DFT results

r²SCAN gives Dy2Pt3Si5 (space group Ibam) (remark: 4f moments left out) a net magnetization of 0.00 μB per atom. r2SCAN+U predicts that Pb$_2$Bi$_2$NiTi$_3$O$_{12}$ (space group P1) has a heat of formation of -2.23 eV atom⁻¹. r2SCAN+rVV10, without spin-orbit coupling, over all directions gives LiGeSbSe3 (space group P21/c) a conduction-band effective mass of 0.40 m₀. r2SCAN+rVV10 gives the (111) surface of Sr2NbMoO6 (space group C2/m) a surface energy of 1.61 J m⁻². r²SCAN gives the (001) surface plane of stannite Cu$_2$ZnGeTe$_4$ a surface energy of 0.38 J m⁻². HSE06 gives CuGa2AsS2 (space group I-4m2) a calculated electronic band gap of 1.16 eV. r2SCAN+rVV10 gives Nb2Se9 (space group P-1) a compression modulus of 21 GPa. r²SCAN gives LaCu5Ga7 (space group Imm2) an atomic volume of 15.3 A^3/atom. HSE06 gives the lanthanum aluminum vanadium oxide La$_{24}$Al$_7$VO$_{48}$ (space group Cm) an atomic volume of 15.5 A^3/atom. the RPA on parting layers (on PBEsol's orbitals, with r2SCAN+D4's spacing and relaxation) predicts that Ag$_2$SeCl$_6$ (space group R-3) has an E$_{exf}$ (RPA) of 13.1 meV/Å². r²SCAN predicts that the neutral point defect V$_{N}$ in scandium titanium nitride Sc$_4$TiN$_5$ (space group C2/m) (N-rich chemical potentials) has an energy of formation of 3.97 eV. r2SCAN+rVV10 gives cubic Na3SbSe4 (space group I-43m) an atomic volume of 25.5 A^3/atom. In the lab, Na3SbSe4 (I-43m) shows a volume of 26.38 Å³/atom (diffraction).